Calculated properties

Formula	Space group	Case	Theory	Result	measured
PbBeF4	I-42m	-	DD-RSH-CAM with spin-orbit coupling	theoretical band gap 7.81 eV	-
Ba2PtBi2	Immm, no. 71	wavelength: 633, thickness: 10	DFT-PBEsol	CIELAB b* 7; C* (CIE L*C*h) 9; solar absorptivity of a planar surface 53 %; light transmittance τv of a layer of thickness 10 nm under daylight illumination 25 %; energy width of the hyperbolic regime 0.11 eV; reflectance contrast between polarisations at 633 nm 13 points	-
CaBi2Br2	R-3m	-	rev-vdW-DF2	V/N 36.0 Å³ per atom	-
Rh6BiSbAs3	P-6m2, no. 187	-	r2SCAN with spin-orbit coupling	Fermi-surface-averaged spin splitting in r²SCAN 65 meV	-
Lu(BF4)F2	P-42m, no. 111	-	r2SCAN, of the electrons alone, at long wavelengths	RI 1.407; optical birefringence 0.004	-
K2Na3Mg2P2	I4/mmm, no. 139	-	r2SCAN+rVV10	theoretical band gap 0.00 eV	-
GaMoO4	C2/m, no. 12	-	hybrid DFT (HSE06)	theoretical smallest valence-to-conduction band separation at the same k-point 2.15 eV	-
avogadrite (KBF4)	Pnma, no. 62	-	r2SCAN+rVV10	V/N 12.9 Å³ per atom	volume 13.97 Å³/atom (diffraction)
ZnICl	P42/nmc, no. 137	-	rev-vdW-DF2	V/N 30.9 Å³ per atom	-
Co2B	I4/mcm, no. 140	-	DFT (r2SCAN)	ΔHf -0.18 eV atom⁻¹	-
GeHPO3	Pc, no. 7	-	DFT (r2SCAN)	magnetization M 0.00 μB/atom	-
Lu2HfSe4	Cmmm, no. 65	-	r2SCAN+rVV10, from the optical spectrum	Drude plasma energy ħω_p 4.17 eV	-
SbSiTe3	R-3	-	r2SCAN+D4	magnetization M 0.00 μB/atom	-
NH4BeF3	P21/c, no. 14	-	BSE on r2SCAN	Be K-edge linear dichroism 3.5 Mb; energy of the first Be K-edge peak below the conduction band minimum (BSE) 0.0 eV	-
SrAg2Ge2	I4/mmm, no. 139	-	DFT (r2SCAN)	highest Γ-point phonon frequency without LO–TO splitting 225 cm-1; minimum optical vibrational frequency 58 cm-1; ν(Sr) for oscillation in unison with its own images 106 cm-1	-
Zr2PdH2	I4/mmm, no. 139	-	linear response in PBEsol	electron-phonon coupling constant λ 0.61	-